Calculated properties

| formula | symmetry | theory | remark | cell volume per atom [Å³ per atom] | expt. |
|---|---|---|---|---|---|
| MnTiSb₂ | P3̄m1 | MACE-MPA-0 (machine-learned potential) | - | 21 | - |
| ordered In₀.₈Al₀.₂P₀.₄As₀.₆ | C2 | PET-OMAD-S (machine-learned potential) | - | 26 | - |
| ordered Ba₀.₅Ca₀.₅NbO₃ | P4/mmm | r2SCAN | - | 13 | - |
| Na8HfO6 | R-3 | PBEsol | - | 13 | - |
| MnSb2F12 | P-1 | r²SCAN+rVV10 | - | 13 | volume 14.37 Å³/atom (diffraction) |
| Bi3SbTe6 | Cm | SevenNet-0+D3(BJ) (machine-learned potential) | - | 33 | - |
| face-centered cubic cobalt | - | MEAM (force field) | - | 11 | volume 11.17 Å³/atom (diffraction) |
| ordered W₀.₅Mo₀.₅Ge₀.₅Si₁.₅ | Amm2 | PET-OMAD-S (machine-learned potential) | - | 14 | - |
| LiCuCl₂ | P3m1 | PBE | - | 20 | - |
| RhPd | P4/mmm | SevenNet-0 (machine-learned potential) | - | 15 | - |
| In4AlP5 | R3m | PBEsol | - | 24 | - |
| ordered Al₀.₇₅Ga₀.₂₅P₀.₇₅As₀.₂₅ | Amm2 | LDA | - | 21 | - |
| SnPbSi₄C₅Ge | Pm | PET-MAD-S 1.6 (machine-learned potential) | - | 14 | - |
| ordered In₀.₅Ga₀.₅Se₀.₅Te₀.₅ | R3m | PBE+D3(BJ) | - | 29 | - |
| PbCdS2 | P4/mmm | r2SCAN | - | 24 | - |
| ScInGa₂Al₄P₈ | Pm | GFN1-xTB (tight binding) | - | 22 | - |
| Bi₂SeS₂ | Pnma | r2SCAN | - | 27 | - |
| zinc-blende Si₀.₅Ge₀.₅ | F4̄3m | PET-MAD-S 1.6 (machine-learned potential) | - | 21 | - |
| In3AlN4 | Pmc21 | MACE-MPA-0 (machine-learned potential) | - | 15 | - |
| Nb₄NiSi | P4/mcc | SevenNet-0 (machine-learned potential) | - | 16 | - |
| ordered Sn₀.₅Ge₀.₅Sb₂Te₄ | P2/m | r2SCAN | - | 31 | - |
| NbAl | Cmmm | PBEsol | - | 16 | - |
| ordered ZnSn₀.₂₅Si₀.₂₅Ge₀.₅N₂ | P1 | PBE+D3(BJ) | - | 12 | - |
| ordered AgI₀.₇₅Br₀.₂₅ | Pm3̄m | SevenNet-0 (machine-learned potential) | - | 28 | - |
| Ti2GaSi | Pmc21 | SevenNet-l3i5 (machine-learned potential) | - | 16 | - |
| TaMo₂SnSe₃S₅ | P3m1 | PBE+D3(BJ) | - | 20 | - |
| InSbSeTe₂ | R3m | PBE+D3(BJ) | - | 29 | - |
| Nb₂SnS | Imm2 | PBEsol | - | 18 | - |
| B19 TiAu | Pmma | PBEsol | - | 16 | TiAu (Pm-3m): volume 17.23 Å³/atom (diffraction) |
| TiAl₄ | Immm | EAM (force field) | doubtful: it relaxed to a cell whose proportions differ from the given one's by over 8% | 17 | - |
| MnCrFe8B4Si2 | I4/m | PBEsol | - | 10 | - |
| Y₂AlPbSi₂ | P1̄ | MACE-MPA-0 (machine-learned potential) | - | 22 | - |